Simulation summary

Compound, Space group, System, Functional, Theoretical band gap E_g [eV], observed
Li2O, Fm-3m, ε_biax = +0.8% in the (111) plane, r2SCAN, 5.65, unstrained Li2O (Fm-3m): band gap = 8.0 eV
LaScO3, P3m1, -, GW (G0W0@PBE), 5.40, LaScO3 (Pnma): band gap = 6.0 eV (onset of optical conductivity)
CuPt-ordered GaP0.5As0.5, R3m, -, r2SCAN, 1.52, "GaP0.5As0.5 (alloy, F-43m): band gap = 2.05 eV"
O6SnTiZn2, R3, +1.5% uniaxial deformation along [0001], r2SCAN0, 5.41, -